First-principles data

Q: What does r²SCAN+D3(BJ) give for CaGa2SiN4 (I-42m, No. 121) (at 12 GPa)?
A: The lowest zone-center optical phonon frequency (negative if imaginary) is 207.2 1/cm, the mean clamped-ion dielectric constant is 5.385, the mean long-wavelength refractive index is 2.321 and the Δn (n_e − n_o) is -0.092.

Q: What does hybrid DFT (HSE06) give for AlZrZn2 (P4/mmm, No. 123)?
A: The atomic volume is 17.0 Å³ per atom.

Experimentally, unstrained MoTe2 (2H hexagonal, P63/mmc) has a band gap of 0.83 eV.
Q: What does RS-DDH give for 2H-molybdenum ditelluride (+2% uniaxial strain along [11-20], other dimensions held)?
A: The computed E_gap is 1.02 eV.

Task: estimate the evGW0@r²SCAN result for AgZnInSe3 (Cm, No. 8) (on the lattice of AgCdInSe3).
Answer: computed min. direct gap 0.642 eV

Experiment gives Ga4PAs3 (alloy, F-43m) a band gap of 1.72 eV (film, photoluminescence).
Task: estimate the DFT (r2SCAN) result for Ga4PAs3 (I-42m, No. 121).
Answer: computed E_gap 1.27 eV

Q: What does DFT (r2SCAN) give for Sr2Ag2Al (Immm)?
A: The atomic volume is 27.2 Å³ per atom.

Task: estimate the DFT (r2SCAN) result for InBN2 (P-4m2, No. 115).
Answer: atomic volume 10.0 Å³ per atom

Q: What does PET-OMAD-S (machine-learned potential) give for Li2YSbTe2Se2 (P2/m, No. 10)?
A: The VRH shear modulus G is 22.69 GPa, the isotropic Young's modulus in the Voigt–Reuss–Hill (VRH) scheme is 55.89 GPa, the max. Γ phonon freq. (computed cell) is 311.4 1/cm, the Poisson's ratio from the Hill-averaged bulk and shear moduli is 0.232, the isotropic aggregate V_P is 3.514 km/s and the transverse wave speed c_T in a polycrystalline solid is 2.077 km/s.

Task: estimate the PBEsol+SOC result for MgFeGa (I4mm) (remark: not the ground state).
Answer: DOS near E_F (about ±0.2 eV) 0.826 states/eV per atom, maximum site-projected spin moment 0.642 Bohr magnetons and max. abs. orbital moment on a single atom 0.014 Bohr magnetons

Q: What does DFT-PBEsol give for La2OSeF2 (R-3m)?
A: The computed E_gap is 2.67 eV.

Task: estimate the hybrid DFT (HSE06) result for TiTaInC (P6_3mc, No. 186) (remark: without LO-TO splitting).
Answer: highest phonon wavenumber at q = 0 (without LO–TO splitting) 667 1/cm

Q: What does DFT-PBEsol give for TiRhCu (C2/c, No. 15)?
A: The atomic volume is 13.6 Å³ per atom.

Q: What does hybrid DFT (HSE06) give for MgPbHg2S4 (I-42m) (remark: without LO-TO splitting)?
A: The highest phonon wavenumber at q = 0 (without LO–TO splitting) is 322 1/cm.

Q: What does DFT (r2SCAN) give for BaIr2BAs (I4mm)?
A: The atomic volume is 19.4 Å³ per atom.

Q: What does B1WC give for Y2MoO6 (I-42m, No. 121)?
A: The computed E_gap is 5.07 eV.

Q: What does PET-MAD-S 1.6 (machine-learned potential) give for LuZnAsO (P4/nmm, No. 129)?
A: The VRH shear modulus G is 35.39 GPa, the isotropic Young's modulus in the Voigt–Reuss–Hill (VRH) scheme is 92.85 GPa, the second-order elastic constant C11 is 184.5 GPa, the second-order elastic constant C12 is 46.60 GPa, the second-order elastic constant C13 is 44.91 GPa and the second-order elastic constant C33 is 115.6 GPa.